DFT results

With PBEsol, we obtain for WPO5 (space group Pnma) (+2% uniaxial strain along [010], other dimensions held) (remark: doubtful) a density of electronic states g(E) within roughly 0.4 eV on either side of the Fermi level of 0.365 states/eV per atom.
Calculations on WVSeTe3 (space group P3m1) with rev-vdW-DF2 (remark: doubtful) yield a density of electronic states g(E) within roughly 0.2 eV on either side of the Fermi level of 0.284 states/eV per atom and a spin polarization around the Fermi energy of -13.09 %.
Calculations on a two-dimensional structure of Ge2SSe (under an in-plane biaxial strain of +2%) with HSE06 yield a VBM depth below vacuum of 4.89 eV.
With r²SCAN, we obtain for ThNi2 (space group Fd-3m) (remark: without LO-TO splitting) a highest phonon wavenumber at q = 0 (without LO–TO splitting) of 238 cm-1.
With LDA, we obtain for rutile SnO2 (space group P4_2/mnm) (+1.5% biaxial strain parallel to (001)) a V/N of 12.0 Å3/atom. As measured, unstrained SnO2 (P42/mnm) has a volume of 11.92 Å³/atom (diffraction).
Calculations on Sc2VS4Cl2 (space group I4/mmm) with PET-OMat-S (machine-learned potential) yield a V/N of 28.6 Å3/atom.
With PBE, we obtain for ZrTiFe2H2 (space group Amm2) a density of electronic states g(E) within roughly 0.2 eV on either side of the Fermi level of 0.765 states/eV per atom, a spin polarization around the Fermi energy of -17.26 % and a largest single-site spin moment (m_max) of 0.326 μ_B.
With revPBE, we obtain for MnNiAsBr (space group P3m1) (at 16 GPa) a computed band-gap energy of 0.00 eV.